Task: estimate the HSE06 result for PtAu4 in I4/m.
Answer: volume per atom 17.0 A^3/atom

Q: What does PBEsol give for rhombohedral CaCAs2 in R-3m (remark: without LO-TO splitting)?
A: The highest-frequency Γ mode without LO–TO splitting is 1106 1/cm.

Q: What does PET-OMat-S (machine-learned potential) give for Ti3Co2Cu in P4/mmm (-1.5% biaxial strain in the (001) plane) (remark: without LO-TO splitting)?
A: The highest-frequency Γ mode without LO–TO splitting is 287 1/cm.

Q: What does PBEsol give for rhombohedral TiGaO3 in R-3?
A: The frequency of the lowest Γ-point optical mode (negative values denote imaginary frequencies) is 73.51 1/cm.

Task: estimate the PBEsol result for tetragonal TiZn2Ge in P4/mmm.
Answer: Debye temperature from elastic constants 415.6 K

Q: What does r2SCAN+SOC give for monoclinic CaYPt2 in C2?
A: The volume per atom is 22.4 A^3/atom.

Task: estimate the PET-OMAD-S (machine-learned potential) result for Au4AgIn in C2/m (-1.6% uniaxial strain along [001]).
Answer: volume per atom 17.5 A^3/atom

Task: estimate the r2SCAN result for orthorhombic LaCo3Pd2 in Cmmm (uniaxially strained by -3% along [010], zero transverse strain).
Answer: magnetization M 0.84 Bohr magnetons per atom

Q: What does GAM give for rhombohedral BaCuSn2 in R-3m?
A: The heat of formation is -0.17 eV per atom.

Q: What does PBEsol give for orthorhombic LaSe2 in Immm (+2.25% biaxial strain in (010), no Poisson relaxation) (remark: doubtful)?
A: The static k value is 17.4.

Task: estimate the HSE06 result for tetragonal IrPd3Zn4 in P4/mmm.
Answer: calculated band gap Eg 0.00 eV

Q: What does PBEsol give for tetragonal ZrPtO4 in I41md?
A: The bulk modulus B0 is 228 GPa.

Q: What does BEEF-vdW give for Mg3STe2 in Imm2 (remark: without LO-TO splitting)?
A: The highest-frequency Γ mode without LO–TO splitting is 317 1/cm.

Task: estimate the MACE-MPA-0 (machine-learned potential) result for orthorhombic Co3NiCu2Sn2 in Fmmm.
Answer: G_VRH 61.82 GPa, polycrystalline Young's modulus (Hill) 163.1 GPa, maximum zone-centre phonon frequency ω_max of the modelled cell 238.5 1/cm, mixing enthalpy with respect to P4/mmm Ni2CuSn and P4/mmm Co2CuSn 2.611 meV per atom, polycrystalline Poisson's ratio ν (Hill average) 0.319 and longitudinal sound speed in the polycrystalline material 4.966 km/s

Task: estimate the HSE06 result for TiO2 in Pna21 (on the lattice of GeO2).
Answer: mean nearest-neighbour (NN) spacing 1.792 Å and ⟨dNN⟩ (Ti site, 4-fold coordination) 1.797 Å

Task: estimate the r2SCAN result for orthorhombic In2TaAsO8 in Cmmm (lattice parameters set to Ga2TaAsO8 values).
Answer: calculated band gap Eg 2.31 eV

Q: What does PBEsol give for AgYSSe in R3m?
A: The static k value is 24.6.

Task: estimate the MACE-MPA-0 (machine-learned potential) result for cubic Fe3Ge in Fm-3m (under biaxial strain of +2% in the (110) plane).
Answer: frequency of the lowest Γ-point optical mode (negative values denote imaginary frequencies) 177.1 1/cm

Task: estimate the PBEsol result for orthorhombic Ru2PtNi in Cmmm (under biaxial strain of +0.8% in the (100) plane).
Answer: ρ(300 K) 14.1 μΩ cm

Task: estimate the PET-OMat-S+D3(BJ) (machine-learned potential) result for SnSi5C6 in P3m1.
Answer: frequency of the lowest Γ-point optical mode (negative values denote imaginary frequencies) 94.80 1/cm, isotropic average of the lattice thermal conductivity tensor at room temperature 139.0 W/(m·K), lattice thermal conductivity perpendicular to the c axis at room temperature 179.8 W/(m·K), c-axis phonon thermal conductivity κph at room temperature 57.33 W/(m·K) and average κL at room temperature (isotopically pure) 170.9 W/(m·K)

Task: estimate the r2SCAN result for rhombohedral Sr2AgAs in R-3m (lattice parameters set to Sr2AgP values).
Answer: mean nearest-neighbour (NN) spacing 3.134 Å and ⟨dNN⟩ (As site, 6-fold coordination) 3.051 Å

Q: What does HISS give for tetragonal ScPd2Si2 in I4/mmm?
A: The frequency of the lowest Γ-point optical mode (negative values denote imaginary frequencies) is 81.45 1/cm.

Q: What does r2SCAN give for tetragonal VP in I41md (remark: without LO-TO splitting)?
A: The highest-frequency Γ mode without LO–TO splitting is 408 1/cm.

Experiment gives MoTe2 (P63/mmc) a highest zone-centre phonon of 290 cm⁻¹ (micro-Raman).
Q: What does rVV10 give for hexagonal MoTe2 in P-6m2 (remark: without LO-TO splitting)?
A: The highest-frequency Γ mode without LO–TO splitting is 273 1/cm.